DFT results

Within DD-PBE0, P substituting for O in Ba2OTe (P4/nmm) (1 in 8) is found to have a calculated widest gap in the density of states around EF of 1.585 eV, a calculated ε(lowest unoccupied) − ε(highest occupied) of 1.585 eV, a net μ_spin per cell of 1 Bohr magnetons and a largest on-site spin moment of 0.307 Bohr magnetons. In experiments on Ba2OTe (P4/nmm), the optical gap is 2.93 eV (for light polarised perpendicular to c, at an unstated temperature, by optical absorption, on a thin flake of a single crystal).